Simulation summary

formula  symmetry  theory  volume [Å³/atom]  expt.
Li2BaSiO4  I-42m  GGA-PBEsol  12.2  Li2BaSiO4 (P63cm): volume 12.55 Å³/atom (298 K, diffraction)
Nowotny–Juza LiZnN  -  AM05  9.6  volume 9.67 Å³/atom (diffraction)